Calculated properties

| crystal | space group | case | functional | result | experimental value |
|---|---|---|---|---|---|
| ordered In0.5Ga0.5N | P3m1 | -1% biaxial strain in the (0001) plane | PBE | theoretical smallest direct gap 0.203 eV | In0.5Ga0.5N (alloy, wurtzite, P63mc): band gap 1.75 eV (film, 295 K, optical absorption) |
| CdSiNSb | P3m1 | at 0.5 GPa | r²SCAN | volume 21 Å³ per atom | - |
| β-Zr | Im-3m | at 0.5 GPa | PBE | volume 23 Å³ per atom | Zr (Im-3m) at ambient pressure: volume 23.72 Å³/atom (diffraction) |
| wurtzite LiF | - | - | r²SCAN+D3(BJ) | volume 10 Å³ per atom | LiF (Fm-3m): volume 8.17 Å³/atom (diffraction) |